Simulation summary

NdMoN₃ (space group Pna2₁, #33) by HSE06 (remark: 4f levels left out) => calculated band gap 1.91 eV
LuScTe₂ (space group P3̄m1, #164) by r2SCAN => incompressibility 66 GPa
chalcopyrite In₀.₅Al₀.₅As by r2SCANh => ΔHf -0.54 eV atom⁻¹
PbTi2GeW2O12 (space group Pc) by G₀W₀@r2SCAN (with r2SCAN's spin-orbit coupling added) => calculated lowest direct energy gap at the G0W0 level including spin–orbit interaction 3.09 eV, smallest vertical gap minus band gap by single-shot GW including spin-orbit effects 0.00 eV
AgCu₂Sc₃Se₆ (space group C2/m, #12) by strained cells' stresses (r2SCAN) => P-wave modulus M as provided to AMSET 99 GPa
CsSbO₃ (space group R3̄, #148) by HSE06 => calculated smallest direct band-gap energy Eg,dir 4.54 eV, calculated band gap including spin-orbit coupling 4.35 eV
LiMg₆Ga₃ (space group P6₃mc, #186), wavelength: 300, thickness: 10 by PBEsol, from the optical spectrum => plasma frequency of the Drude term 3.94 eV
Hg3ZnS4 (space group P3121) by r2SCAN+rVV10 => cell volume per atom 21.7 Å³/atom
LaMg₅Sb₉Se₉S₁₁ (space group Cm, #8) by r2SCAN => cell volume per atom 27.3 Å³/atom
AlN (space group F4̄3m, #216) by r2SCAN => incompressibility 210 GPa; vs experiment: AlN (P63mc): bulk modulus = 211 GPa
Nb₈InSb (space group P4/mmm, #123) by r2SCAN => cell volume per atom 18.7 Å³/atom
HfGeNbN4 (space group C2221) by r2SCAN => D_calc 8.07 g/cc, atomisation energy per atom 6.12 eV atom⁻¹, N(EF) 0.151 per eV per atom
Sr₂RhO₄ (space group I4₁/acd, #142) by r2SCAN => D_calc 5.93 g/cc, energy above the lowest-energy combination of other phases -17 meV/atom, atomisation energy per atom 5.13 eV atom⁻¹, N(EF) 0.37 per eV per atom
KNaRuOsO6 (space group R-3) by HSE06 => calculated band gap 1.26 eV
CdGa2O4 (space group R3m), (01-15) surface by PBEsol => E_surf 0.95 J/m^2
rock-salt PbPo by r2SCAN with spin-orbit coupling => energy gap at the r²SCAN level with spin–orbit interaction 0.00 eV
In₂GeO₂N₂ (space group Imma, #74) by r2SCAN+rVV10 => ΔHf -0.84 eV atom⁻¹
ZnSi₅As₂ (space group P4̄m2, #115), temperature: 300 by r2SCAN => c-axis κ_lat at 300 K from first-principles Boltzmann transport (r²SCAN) 14.64 W/m·K, lattice thermal conductivity enhancement on isotopic purification at 300 K (r2SCAN) 4.0 %
PbBi₃ (space group R3̄m, #166) by r2SCAN+rVV10 => ħω_p,a 3.99 eV, plasma frequency along the b axis 3.99 eV, ωp,c 4.22 eV, free-carrier plasma frequency along the direction where it is highest 4.22 eV
Pd₅CuZn₃ (space group P3̄1m, #162), spin-orbit: if heavy by r2SCAN => electrical resistivity of a square nanowire 8 nm wide at 300 K (r2SCAN, with any SOC correction) 24.5 μΩ-cm
Ti₂WZn (space group Fm3̄m, #225) by r2SCAN => D_calc 9.21 g/cc, energy above the lowest-energy combination of other phases 81 meV/atom, atomisation energy per atom 4.78 eV atom⁻¹, N(EF) 0.94 per eV per atom
ordered Cd₀.₅Zn₀.₅O(120) (space group Pna2₁, #33) by r2SCAN => E_surf 0.99 J/m^2
CaN₂ (space group I4/mmm, #139) by r2SCAN => rms electron velocity at the Fermi level 2.44 10⁵ m/s
AgFeGe₂O₆ (space group C2/c, #15), temperature: 300 by Boltzmann equation in PET-OMat, on a structure that the potential relaxed and DFT didn't => MLIP-BTE fraction of phonon thermal conductivity arising from intermode tunneling at 300 K 23.59 %, four-phonon scattering fraction for heat-carrying phonons at 300 K (BTE, MLIP) 12.9 %, Λ at κ_cum/κL = 0.5 (MLP-based phonon BTE, 300 K) 9.6 nm, aa component of the lattice thermal conductivity tensor at 300 K (phonon Boltzmann equation, ML interatomic potential) 1.65 W/m·K, lattice thermal conductivity along the b axis at 300 K from the Boltzmann transport equation with a machine-learning potential 2.02 W/m·K, lattice contribution to the c-axis thermal conductivity at 300 K from Boltzmann transport theory with a machine learning potential (MLP) 2.17 W/m·K
CsVO₃ (space group Pbcm, #57) by r2SCAN => modulus of elasticity in shear 13 GPa, E-modulus 34 GPa
Mn₃Fe₂Ge₃ (space group P6₃/mcm, #193) by r2SCAN, from the optical spectrum => plasma frequency of the Drude term 3.17 eV
MoTeSe (space group P3̄m1, #164) by r2SCAN+rVV10 => cell volume per atom 23.1 Å³/atom
Sr3PbHf4Ge4O20 (space group P-1) by r2SCAN => cell volume per atom 14.0 Å³/atom
CsRbAl₆Ge₂Sb₄ (space group Pmn2₁, #31) by Boltzmann equation in r2SCAN => r2SCAN BTE coherent share of κ_lat at 300 K 2.51 %, highest-to-lowest directional ratio of lattice thermal conductivity κl at 300 K obtained by solving the BTE with r2SCAN force constants 2.38, lowest directional κL at 300 K (r2SCAN, phonon BTE) 3.08 W/m·K, average phonon linewidth-to-frequency ratio at 300 K from the Boltzmann transport equation with r2SCAN 0.72 %, r2SCAN direction-averaged lattice thermal conductivity κL at 300 K 4.84 W/m·K
CeInNSe₂ (space group R3̄m, #166) by r2SCAN => incompressibility 36 GPa
Na₂PtGe₃ (space group P6₃/mmc, #194), spin-orbit: if heavy by Eliashberg theory (on r2SCAN's linear response, with PBEsol's spin-orbit correction) => isotropic Eliashberg Tc 0.7 K, anisotropic Eliashberg Tc (r2SCAN, with any spin-orbit correction) 0.8 K, electron-phonon coupling strength 0.48, r2SCAN logarithmically averaged phonon energy ħω_log, with the spin-orbit coupling correction if any 11.6 meV, γ (r2SCAN, with SOC correction if any) 4.84 mJ/(mol K²), r2SCAN London penetration depth λL in the clean limit, including any SOC correction 61 nm
Sn₂Sb₂Se₅ (space group P3̄m1, #164) by HSE06 => calculated band gap 0.52 eV